DFT results

Ta2Sr3O8(001) (space group C2/c), half a plane of Sr termination above O, O, Ta, O, O, Sr, O, O, Ta, O, O, 2 Sr and O by DFT-r2SCAN → surface energy 0.91 J/m²
ferroelectric orthorhombic hafnium oxide, Y(Hf)–Sr(Hf) pair by DFT-HSE06 (remark: shallow levels aren't counted) → lowest stable charge -3 e
HfZrO4 (space group Pc), Ta on Hf's site next to a vacancy of Hf, an ordered alloy by DFT-r2SCAN (remark: the host may rearrange around Ta_Hf–v_Hf(+1); the host may rearrange around Ta_Hf–v_Hf(0)) → transition level above valence band (+1/0) 0.60 eV
UPb2TeO8(001) (space group P21/c), O termination above Pb by DFT-r2SCAN → outer atoms move out from slab middle (O) -0.07 Å
Pr5Si2O17Se3F (space group P-1), S(F) defect by r2SCAN with HSE06 band edges (remark: further charges may be stable) → unpaired electrons (charge +3) 0.00, unpaired electrons (charge +2) 1, unpaired electrons (charge +1) 0.00, unpaired electrons (charge -1) 0.00
cesium hexafluoroaurate(10-10) (space group R-3), F termination above half a plane of F and F, from the bulk band edges by DFT-r2SCAN → ionization energy 9.26 eV
cesium dithionate(10-10) (space group P63mc), half a plane of Cs termination above O by DFT-r2SCAN → tensile surface stress averaged over directions 0.1 N/m
YCo5Si3 (space group P63/m), neutral Si vacancy, site 6h at 0.25 0.13 0.25, Si-rich by DFT-r2SCAN → formation energy 2.88 eV
Cr4BiRbO14 (space group P21/c), N(O) defect, atomic position 4e: 0.31, 0.1, 0.8 by DFT-HSE06 (remark: further charges may be stable) → transition level above valence band (+3/+2) 1.52 eV, transition level below conduction band (+3/+2) 1.91 eV, transition level above valence band (+2/+1) 1.63 eV, transition level below conduction band (+2/+1) 1.79 eV, transition level above valence band (+1/0) 1.80 eV, transition level below conduction band (+1/0) 1.63 eV
Zr(C2O4)(OH)2(11-1) (space group C2/c), H termination above O, from the bulk band edges by DFT-r2SCAN → electron affinity 3.65 eV
K2NiF4-type distrontium ruthenate, V(Sr)× defect, Sr-rich conditions by DFT-r2SCAN → unrelaxed formation energy 6.92 eV, change of net moment 2.1 μB
1T-ZrSe2 (space group P-3m1), (0001) surface, ending in Se over Zr, from the bulk band edges by r2SCAN+rVV10 → electron affinity 5.30 eV; vs measured: ZrSe2 (P-3m1): electron affinity 5.02 eV ((001) face, photoemission threshold minus known band gap)
KEr(SO4)2 (space group P21/c), (010) surface, ending in O over K, from the bulk band edges by DFT-HSE06 (remark: 4f levels left out) → ionization energy 7.98 eV
orthorhombic CuSrO2, V(O)× defect, Wyckoff position 4c at (0, 0.56, 0.25), O-rich limit by DFT-r2SCAN → formation energy 2.74 eV
ErPS (space group Pnma), (001) surface, ending in 2 S over Er, from the bulk band edges by DFT-r2SCAN (remark: 4f levels left out) → ionization energy 5.67 eV
chekhovichite (Bi2Te4O11) by DFT-r2SCAN → nearest neighbours (Te–O) 1.87 Å, nearest neighbours (Bi–O) 2.20 Å